Calculated properties

compound & space group & lab value & functional & remark & result \\
\hline
Ta2Nb5VN8 & P3m1 & - & PET-MAD-S 1.6 (machine-learned potential) & - & elastic stiffness constant C$_{44}$ 28.50 GPa; ν$_{H}$ 0.417; longitudinal wave speed c$_{L}$ in a polycrystal 5.877 km/s; isotropic aggregate V$_{S}$ 2.219 km/s; Debye temperature from elastic constants 321.1 K \\
Hf$_{2}$V & P$\bar{6}$m2, hexagonal & - & SevenNet-0 (machine-learned potential) & - & elastic stiffness constant C$_{44}$ 15.77 GPa; ν$_{H}$ 0.409; longitudinal wave speed c$_{L}$ in a polycrystal 3.393 km/s; isotropic aggregate V$_{S}$ 1.332 km/s; Debye temperature from elastic constants 166.9 K \\
Zr$_{5}$Bi$_{3}$Sb & P6$_{3}$/mcm, hexagonal & - & MACE-MPA-0 (machine-learned potential) & - & elastic stiffness constant C$_{44}$ 43.91 GPa; ν$_{H}$ 0.291; longitudinal wave speed c$_{L}$ in a polycrystal 4.142 km/s; isotropic aggregate V$_{S}$ 2.249 km/s; Debye temperature from elastic constants 261.3 K \\
B$_{3}$N$_{2}$P & P6$_{3}$/mmc, hexagonal & - & rVV10 & doubtful & elastic stiffness constant C$_{44}$ 3.70 GPa; ν$_{H}$ 0.283 \\
RbN$_{3}$ (rubidium azide) & P4/mmm, tetragonal & - & PET-OMAD-S (machine-learned potential) & - & elastic stiffness constant C$_{44}$ 0.81 GPa; ν$_{H}$ 0.390 \\
Au$_{3}$Zn & Pm$\bar{3}$m, cubic & - & PBEsol & - & elastic stiffness constant C$_{44}$ 31.11 GPa; ν$_{H}$ 0.434; longitudinal wave speed c$_{L}$ in a polycrystal 3.354 km/s; isotropic aggregate V$_{S}$ 1.147 km/s; Debye temperature from elastic constants 153.3 K \\
Pb$_{2}$GeS$_{3}$ & P$\bar{3}$m1, trigonal & - & SevenNet-l3i5 (machine-learned potential) & - & elastic stiffness constant C$_{44}$ 44.58 GPa \\
NbP (niobium phosphide) & I4$_{1}$md, tetragonal & C44 109 GPa (tetragonal non-centrosymmetric, single crystal, 77 K, ultrasound pulse-echo) & PET-OMat-S (machine-learned potential) & - & elastic stiffness constant C$_{44}$ 109.9 GPa; ν$_{H}$ 0.251; longitudinal wave speed c$_{L}$ in a polycrystal 7.136 km/s; isotropic aggregate V$_{S}$ 4.112 km/s; Debye temperature from elastic constants 537.6 K \\